First-principles data

crystal; symmetry; case; method; remark; result; measured
Mg2B; R-3m, #166; -; r²SCAN; -; "reflectance at 450 nm 84 %; reflectance at 550 nm 84 %; reflectance at 633 nm 84 %; reflectance at 650 nm 83 %"; -
PtNb6Ta5; Immm, #71; -; r²SCAN; -; "mean Ta Bader volume 18.2 Å^3; mean Nb Bader volume 16.4 Å^3; mean Pt Bader volume 23.1 Å^3"; -
InLaBr; R-3m, #166; -; r2SCAN+rVV10; -; cell volume per atom 32 Å³/atom; -
SnAg4La; F-43m, #216; -; r²SCAN; -; "lightness in the CIE L*a*b* color space 87; CIE a* -1; CIE 1976 b* coordinate 4; CIE 1976 a,b chroma 4"; -
MnHgK2Cl6; P-1, #2; -; r2SCAN+U+rVV10; -; cell volume per atom 26 Å³/atom; -
Zn5Cu2Sr5; C2/m, #12; -; r²SCAN; -; "hyperbolic bandwidth 0.00 eV; avg. Im ε_inter for λ from 800 to 2500 nm 38"; -
Zr2GaTe4; C2/m, #12; -; r2SCAN+rVV10; -; "nearest-neighbour bond length d(Zr–Te) 2.89 Å; nearest-neighbour bond length d(Ga–Te) 3.11 Å"; -
MnP2O7; P2_1/c, #14; -; r2SCAN+U; -; "me* (DOS) 21 m0; effective density of states for electrons at room temperature 2.5e+21 cm^-3; energy of the next same-spin conduction band above the lowest conduction band 0.00 eV; mh* 14 m0; hole DOS effective mass 11 m0; valence-band effective DOS at room temperature 9.2e+20 cm^-3"; -
PuCe4O10; I4/mmm, #139; -; r²SCAN; -; "nearest-neighbour bond length d(Pu–O) 2.34 Å; nearest-neighbour bond length d(Ce–O) 2.35 Å"; -
La2Cu4Zn5; Fmmm; -; r²SCAN; -; "principal EFG component Vzz at the La site 6.48 ×10²¹ V/m²; ηQ(La) 0.04; magnitude of the La quadrupole coupling constant 32.3 MHz; highest nuclear quadrupole resonance frequency of lanthanum 6.92 MHz; principal EFG component Vzz at the Cu site -2.85 ×10²¹ V/m²; ηQ(Cu) 0.66"; -
Na2HoWO4(PO4); Ibca; -; r²SCAN; 4f levels left out; "convex hull distance ΔE_hull 24 meV per atom; crystal density 4.96 g/cm3; ΔEf with SOC -2.764 eV per atom"; -
V2InK3O8; P-3m1, #164; -; r²SCAN; -; "me* (DOS) 12 m0; effective density of states for electrons at room temperature 1.1e+21 cm^-3; energy distance from the lowest conduction band to the next 0.12 eV; mh* 3.2 m0; hole DOS effective mass 11 m0; valence-band effective DOS at room temperature 8.6e+20 cm^-3"; -
AuPd2Mo; R-3m, #166; -; r²SCAN; -; "ħω_p 6.53 eV; rms Fermi velocity ⟨v_F²⟩^(1/2) 4.80 ×10⁵ m/s; resistivity–mean free path product (ρλ) 7.09 ×10⁻¹⁶ Ω m²; lowest plasma frequency ωp 4.72 eV; maximum plasma frequency 7.27 eV; ρλ along the most favorable axis 5.76 ×10⁻¹⁶ Ω m²"; -
Ni3MgSi6; R-3m, #166; -; r²SCAN; -; "wavelength of the dip in reflectivity 740 nm; R at the reflectance dip 39 %"; -
ScKH2As2O8; C2/c, #15; -; r²SCAN; -; "∂Eg/∂p -12.0 meV/GPa; calculated V(dE_g/dV) 0.49 eV; calculated logarithmic volume derivative of the minimum direct bandgap -2.46 eV; bulk modulus 40.8 GPa"; -
ThCe3K3Se8; R-3m, #166; -; r2SCAN+rVV10; -; "mean K Bader volume 22.2 Å^3; mean Ce Bader volume 21.6 Å^3; mean Th Bader volume 22.1 Å^3; mean Se Bader volume 41.5 Å^3"; -
MoHfO4; C2/m, #12; -; r2SCAN+U; -; E_form -2.9 eV per atom; -
C2H7GdO8S; P-1; 155Gd Mössbauer spectrum; r2SCAN+rVV10; -; "gadolinium isomer shift δIS (rel. to source in SmPd3 matrix) 0.62 mm/s; quadrupolar coupling constant at the Gd nucleus 2.43 mm/s; principal EFG component Vzz at the Gd site 5.53 ×10²¹ V/m²; ηQ(Gd) 0.48"; -
ordered TlSe0.5S0.5; Fmmm, #69; -; r2SCAN+rVV10 shifted to the HSE06 gap; -; "calculated blueshift of the absorption onset from the bandgap 0.93 eV; photon energy at which the direct absorption coefficient reaches 10 μm⁻¹ 2.08 eV; absorption coefficient at 589 nm from direct transitions 11 per μm; ideal solar conversion efficiency of a 0.5 micron thick PV cell without phonon-assisted absorption 10.1 %"; -
IrSrBa3; Cc, #9; -; r2SCAN+rVV10; -; total magnetic moment per atom 0.1 Bohr magnetons per atom; -
RhPt2S4; Imma, #74; -; r²SCAN; -; "interband imaginary permittivity ε″ at 0.5 eV 17; interband imaginary permittivity ε″ at 0.75 eV 4.5; interband imaginary permittivity ε″ at 1 eV 10; interband imaginary permittivity ε″ at 1.25 eV 16; interband imaginary permittivity ε″ at 1.5 eV 22; interband imaginary permittivity ε″ at 2 eV 19"; -
AgTlSe; Pnma, #62; -; r²SCAN; -; cell volume per atom 25 Å³/atom; volume = 25.11 Å³/atom (diffraction)
HfCu2Te2S; C2/m, #12; -; r²SCAN; -; "conduction-band effective mass along b 0.44 m0; mn* at 3° to the bc-plane normal 1.3 m0; electron mass 3° off the c-axis 3.4 m0"; -
BaSn2F6; C2/c; -; r²SCAN; -; "effective electron mass at 5° to the [10−1] direction 1.5 m0; effective electron mass at 24° to the [101] direction 2.4 m0; conduction-band effective mass along b 2.9 m0"; -
Pd8V2As; Immm, #71; -; r²SCAN; -; "magnitude of the As quadrupole coupling constant 74.4 MHz; highest nuclear quadrupole resonance frequency of arsenic 40.1 MHz"; -
Al2Fe9Nb; P4/mmm, #123; -; r²SCAN; -; "Re εr at 633 nm wavelength -4.1; ε2 at 633 nm 33"; -
ZnAgYLa; F-43m, #216; -; r²SCAN; -; "average QTAIM charge of La 1.25 e; average QTAIM charge of Y 1.51 e; average QTAIM charge of Ag -1.48 e; average QTAIM charge of Zn -1.29 e"; -
C22H20N6O10Zn; P-1, #2; -; r2SCAN+rVV10; -; energy offset between the first and second valence bands 0.67 eV; -
Zn4Au6Ca; P-6m2, #187; -; r²SCAN; -; "Re εr at 633 nm wavelength -21; ε2 at 633 nm 13"; -
Al5Ag12Ca2; R-3m, #166; -; r²SCAN; -; "lightness in the CIE L*a*b* color space 88; CIE a* 1; CIE 1976 b* coordinate 6; CIE 1976 a,b chroma 6"; -
Cu2LaSbAs; P4/nmm, #129; -; r²SCAN; -; "interband imaginary permittivity ε″ at 0.5 eV 29; interband imaginary permittivity ε″ at 0.75 eV 27; interband imaginary permittivity ε″ at 1 eV 15; interband imaginary permittivity ε″ at 1.25 eV 14; interband imaginary permittivity ε″ at 1.5 eV 18; interband imaginary permittivity ε″ at 2 eV 20"; -
FeSeS; P2/m; -; r²SCAN; -; "bulk modulus divided by modulus of rigidity 1.23; longitudinal sound velocity vL 6.80 km s⁻¹; transverse sound velocity 4.25 km s⁻¹; average speed of sound 4.68 km s⁻¹; ΘD 565 K; minimum phonon thermal conductivity 1.4 W/mK"; -